Simulation summary

Crystal, Space group, System, Method, Remark, Result, experiment
AlAsB2P2, P3m1, -, DFT (PBE), without LO-TO splitting, highest optical phonon frequency at Γ 709 cm⁻¹, -
Cu2ScGaO4, P-3m1, -, DFT (PBEsol), doubtful, elastic stiffness c12 80.73 GPa, -
Ge3Mg2O8, -, "(100)-oriented slab, film thickness ~10 Å, plane indexed on the ordered lattice", LAK, -, CBM depth below vacuum 1.9 eV, -
AlNaSi(100) surface, P4/nmm, 8.1 Å slab, DFT-LDA, -, valence band maximum below the vacuum level 3.5 eV, -
In2Te5, Cmc2_1, -, PET-OMat-S+D3(BJ) (machine-learned potential), -, formation energy from the elements -0.2 eV atom⁻¹, In2Te5 (phase not stated): formation enthalpy -175.3 kJ/mol (298.15 K)
gamma-Ni(111) surface, -, 10.0 Å slab, DFT (PBEsol), -, work function 5.2 eV, work function 5.3 eV ((111) face)
rutile HfO2(001) surface, P4_2/mnm, 8.0 Å slab, DFT (PBEsol), -, valence band maximum below the vacuum level 5.3 eV, -
AlCrLa2O6, R-3, "neutral La-on-Al antisite defect (La(Al)), periodic cell with 40 atoms", DFT (PBE), -, computed largest energy gap near the Fermi level 1.427 eV; computed gap between the highest occupied and lowest unoccupied levels 1.427 eV, -
low cristobalite (O2Si), -, "(100) slab, 10.1 Å slab", PBE+D3(BJ), -, valence band maximum below the vacuum level 7.0 eV, O2Si (amorphous): ionisation energy 9.4 eV
Al5Co2, P6_3/mmc, "neutral Al-on-Co antisite defect (Al(Co)) (6-fold site), periodic cell with 28 atoms", DFT-LDA, -, electronic density of states near the Fermi level (within about 0.4 eV) 0.331 states/eV per atom, -
Fe3Ni2(110) surface, C2/m, 3.7 Å slab, DFT (PBEsol), -, ⟨dNN⟩ 2.302 Å; distance between the top and bottom atomic planes of the slab 2.450 Å; minimum atomic pair distance r_min 2.290 Å, -
ZrTiSiGe, Pm, "neutral Si-on-Ge antisite (next to 2 Si, 5 Ti and 2 Zr), 32-atom cell, from the pure elements", PET-OMat-S (machine-learned potential), -, defect formation energy -0.3 eV, -
MoTi, Cmmm, -, DFT-LDA, -, electronic density of states near the Fermi level (within about 0.2 eV) 1.217 states/eV per atom; mean Fermi speed 4.425 10⁵ m/s, -
C15 NaPt2, Fd-3m, "Ti-on-Na substitution (Ti(Na)), sublattice concentration 1/8", DFT (PBE), doubtful, substitutional energy -0.4 eV, -
CdI2-type Cl2Mg, -, "neutral Mg vacancy defect (Vac(Mg)), 72-atom supercell at +1% (0001) epitaxial strain", r²SCAN+D4, -, total spin magnetic moment of the cell 2 μB; highest spin magnetic moment among all atomic sites 0.238 μB, -
brucite-type H2NiO2, -, -, DFT-LDA, -, computed VBM–CBM gap 0.6 eV, "optical gap 3.7 eV (approximate, p-type, discharged electrode material, optical absorption)"
zinc-blende GaP(110) surface, -, 17.3 Å slab, HSE06@PBE, -, CBM depth below vacuum 4.0 eV, "electron affinity 3.74 eV ((110) face, photoemission ionisation energy less the band gap)"
Hf2Ti4SiGeO16, I222, -, MACE-MPA-0 (machine-learned potential), -, incompressibility 176 GPa, -
rhombohedral Sb2Te3, -, "Mg-on-Sb substitution (Mg(Sb)), doped with 7.14% magnesium", r²SCAN+D3(BJ), -, computed largest energy gap near the Fermi level 0.535 eV; computed gap between the highest occupied and lowest unoccupied levels 0.000 eV, "undoped Sb2Te3 (rhombohedral, R-3m): band gap 0.3 eV"
CMoW, P2_12_12, "neutral C vacancy defect (Vac(C)) (next to 4 Mo and 2 W), 24-atom supercell, elemental reference states", DFT (PBEsol), -, defect formation energy 1.0 eV, -
In2AsSb, P3m1, -, optB88-vdW, -, computed VBM–CBM gap 0.0 eV, "InAs0.50Sb0.50 (alloy, zinc blende, F-43m): band gap 0.11 eV (film, 5 K, magneto-infrared transmission)"
Ga, Cmce, "(001) surface, 11.2 Å film", DFT (PBEsol), -, ⟨dNN⟩ 2.502 Å; distance between the top and bottom atomic planes of the slab 8.922 Å; minimum atomic pair distance r_min 2.485 Å, -
SiSn, Cm, -, revPBE+D3(BJ), -, electronic density of states near the Fermi level (within about 0.4 eV) 0.067 states/eV per atom, -
MgO6Zn5, P3m1, "neutral O vacancy defect (Vac(O)) (site 1 of 6), 36-atom supercell, elemental reference states", DFT (PBEsol), doubtful: it includes the strain energy of another functional's geometry, defect formation energy 4.1 eV, -
SnGe2SeTe2, P3m1, "(11-20) surface, 6.3 Å film", HSE06@PBE, -, computed lowest direct bandgap 1.344 eV, -
AlB2P3, Cmc2_1, "neutral P-on-B antisite defect (P(B)), 72-atom supercell, elemental reference states", DFT-LDA, doubtful: it includes the strain energy of another functional's geometry, defect formation energy 2.5 eV, -
Ga5InN6, R3, "P-on-N substitution (P(N)) (site 2 of 4), sublattice concentration 1/12", PBE+D3(BJ), doubtful: it includes the strain energy of another functional's geometry, substitutional energy 0.8 eV, -
AlIn2N5Sc2(010) surface, Imm2, 6.9 Å slab, AM05, doubtful: it includes the strain energy of another functional's geometry, surface energy per unit area 1.0 J/m^2, -
CdHgSeTe(11-20) surface, P3m1, 11.4 Å slab, PBEsol+D3(BJ), -, valence band maximum below the vacuum level 5.2 eV, -
Ge, Ia-3, "(110) surface, 7.4 Å film, hydrogen-capped", MACE-MPA-0 (machine-learned potential), -, surface energy γ relative to the bulk crystal and gas-phase H2 0.232 J/m^2, -
N7Nb6Ta, P-6m2, -, SevenNet-l3i5 (machine-learned potential), -, elastic stiffness c44 172.4 GPa; Hill-averaged Poisson ratio 0.270, -
rock-salt PbTe, -, "neutral Cu at an interstitial site (Cu(i)), periodic cell with 32 atoms", DFT (PBEsol), -, maximum host-atom displacement 0.239 Å, -